Crystal  Space group  System  expt.  Theory  Remark  Result
Ag2CaPd2Sr  Imm2  -  -  PBEsol  -  V/N 20 Å3/atom
(0 1 0) As2Pt2Sr surface  P2_1/c  6.7 Å film  -  mBEEF  -  work function Φ 4.1 eV
(1 1 0) PuSb2 surface  Cmce  8.6 Å film  -  PBEsol+SOC  -  DOS within ~0.4 eV of EF 1.896 states/eV per atom; largest single-site spin moment (m_max) 4.853 μB; largest orbital moment magnitude on any atom 2.627 μB
Bi3Se3Te  P2_1/m  Pb-for-Bi substitution (next to 4 Se and 2 Te), 1 in 12  -  r²SCAN+SOC  doubtful: it includes the strain energy of another functional's geometry  substitution energy E_sub -0.6 eV
SnHg3S4  P-43m  -  -  GW (G0W0@r²SCAN)  -  theoretical band gap Eg 1.0 eV
HNaS  R3m  Sb-for-S substitution, 1 in 12  -  vdW-DF-C09  doubtful: it includes the strain energy of another functional's geometry  substitution energy E_sub 3.5 eV
(11-20) CScSnZr surface  P6_3mc  8.3 Å film  -  HSE06  doubtful: it includes the strain energy of another functional's geometry  surface energy per unit area 1.9 J/m²
(11-20) As2K2PbSn surface  P3m1  8.4 Å film  -  HSE06  -  surface energy per unit area 0.4 J/m²
GaMnSn  I4/mmm  -  -  PBEsol+SOC  -  DOS within ~0.2 eV of EF 0.516 states/eV per atom; largest single-site spin moment (m_max) 2.307 μB; largest orbital moment magnitude on any atom 0.031 μB
Ca3O8Sn2Sr  Amm2  -  -  SevenNet-l3i5 (machine-learned potential)  -  V/N 14 Å3/atom
HfMoSe8Sn2  C2/m  two-dimensional (2D) nanosheet, 2 layers  -  HSE06  not the ground state  theoretical band gap Eg 0.0 eV
CsFeMo2O8  P-3m1  -  a = 5.605, c = 8.012 Å (single crystal, single-crystal X-ray diffraction)  PBEsol  not the ground state  a-axis lattice constant 5.706 Å; c-axis length 7.948 Å
Ba3BiO9Rh2  P-3m1  neutral Rh-site vacancy, 30-atom cell, from the pure elements  -  HSE06  doubtful: it includes the strain energy of another functional's geometry  defect formation energy 4.1 eV
(1 1 0) AuC2Rb surface  P4/mmm  15.8 Å film  -  optB88-vdW  -  ionization potential 5.0 eV
Zn2HgBiI3  Pm  -  -  rSCAN  doubtful: it includes the strain energy of another functional's geometry  formation enthalpy -0.4 eV/atom
W2Mo  I4/mmm  (101) surface, 11.9 Å film  -  HSE06  -  theoretical band gap Eg 0.0 eV